First-principles data

compound & symmetry & system & experimental value & method & remark & result \\
\hline
trigonal In$_2$SeS & P$\bar{3}$m1 & - & - & MACE-MPA-0+D3(BJ) (machine-learned potential) & without LO-TO splitting & top zone-centre optical mode 275 cm⁻¹ \\
HfTiO4 & I-4m2 & (100) surface, 7.8 Å film & - & PBEsol & - & EA 3.8 eV \\
hexagonal Ga$_2$CaP$_2$ & P6$_3$/mmc & neutral calcium-site vacancy (VCa), 30-site supercell, all Δμ = 0 relative to the elemental phases & - & PBE & - & E$_{form}$ 3.3 eV \\
phenacite-type Ge$_3$N$_4$(0001) surface & - & 6.1-Å-thick slab & - & LDA & - & EA 5.2 eV \\
orthorhombic CuPtAsS$_2$ & Cmc2$_1$ & antimony dopant on a platinum site (SbPt), 1/6 substitution & - & MACE-MPA-0 (machine-learned potential) & - & substitution energy 1.8 eV \\
rhombohedral Mg$_2$SiGeO$_6$ & R3 & gallium dopant on a silicon site (GaSi), 1/4 substitution & - & LDA & - & net μ$_{spin}$ per cell 0.995 μ_B; maximum atom-resolved spin moment 0.079 μ_B \\
monoclinic Zn$_2$Mg$_3$O$_5$ & C2/m & - & - & PBE+U & - & calculated VBM–CBM gap 3.2 eV \\
A15 PbNb$_3$ & - & indium dopant on a lead site (InPb), 12.5% In doping & - & PBE & doubtful & DOS within ~0.4 eV of E$_F$ 1.103 states/eV per atom \\
monoclinic MoW$_2$GeSi$_5$(010) surface & Cm & 4.6-Å-thick slab & - & PBEsol & - & surface energy 2.3 J/m^2 \\
Ge$_4$H & - & 2D form & - & PBE & - & ionization energy 4.3 eV \\
zinc-blende GaN & F-43m & (110) surface, 7.9 Å film & GaN (P63mc): electron affinity 4.1 eV & r2SCAN & - & EA 4.0 eV \\
α-quartz SiO$_2$(0001) surface & P3$_1$21 & 9.2-Å-thick slab & SiO2 (amorphous): ionisation energy 9.4 eV & PBEsol & - & ionization energy 8.4 eV \\
monoclinic Al$_4$GeO$_8$ & C2/m & - & - & vdW-DF-cx & - & hole effective mass (harmonic mean over directions) 4.828 mₑ \\
trigonal MoHfCN & P3m1 & neutral antisite hafnium on the molybdenum sublattice (HfMo), 36-atom host supercell & - & PBEsol & - & mean outward displacement of first-shell atoms from the defect site 0.076 angstrom; maximum atomic displacement in the host lattice 0.091 angstrom \\
4H-Ag & P6$_3$/mmc & - & a = 2.886, c = 10 Å (diffraction); Ag (cubic close-packed, Fm-3m): density 10.5 g/cm³ & PBE & - & length of lattice vector a 2.917 angstrom; c 9.665 angstrom; theoretical density 10.06 g/cc; mean distance to the closest neighbouring atom 2.917 angstrom; shortest interatomic contact 2.917 angstrom \\
orthorhombic ZrTe$_5$ & Cmcm & 2D form, layer number N = 1 & - & PBE+D3(BJ) & doubtful & cleavage energy E$_{cl}$ 0.4 J/m^2 \\
rhombohedral GaInLi$_3$ & R3m & neutral antisite lithium on the indium sublattice (LiIn), 35-atom host supercell & - & PBEsol & - & DOS within ~0.4 eV of E$_F$ 0.221 states/eV per atom \\
La8O8SSe2Te & C2/m, monoclinic & - & - & PBE & doubtful: it includes the strain energy of another functional's geometry & La$_4$O$_4$SSe–La$_4$O$_4$TeSe mixing energy (P2/m endmembers as reference) 10.23 meV per atom \\
hexagonal MoTiS$_4$ & P$\bar{6}$m2 & - & - & LDA & - & DOS within ~0.4 eV of E$_F$ 0.236 states/eV per atom \\
ZrSeTe & P-6m2 & As substituting for Te, 12.5% As & - & PBE+D3(BJ) & doubtful: the average over energy may be far from the value at the Fermi level itself, and can even change the other way & DOS within ~0.4 eV of E$_F$ 0.538 states/eV per atom \\
trigonal Ga$_2$PSb(11$\bar{2}$0) surface & P3m1 & 4.1-Å-thick slab & - & PBEsol & - & EA 3.7 eV \\
tetragonal Ga$_2$InAs$_3$ & I$\bar{4}$m2 & - & - & PBE+D3(BJ) & - & average volume per atom 25 Å³/atom \\
orthorhombic PNbO$_4$ & Pna2$_1$ & - & - & PBEsol & - & theoretical density 3.999 g/cc; mean distance to the closest neighbouring atom 1.737 angstrom; length of lattice vector a 5.396 angstrom; cell parameter along the b axis 4.932 angstrom; c 11.72 angstrom; average distance between P and its 3 nearest neighbours 1.718 angstrom \\
half-Heusler ScPdSb & F-43m & - & - & SevenNet-0 (machine-learned potential) & - & E$_{form}$ -1.1 eV/atom \\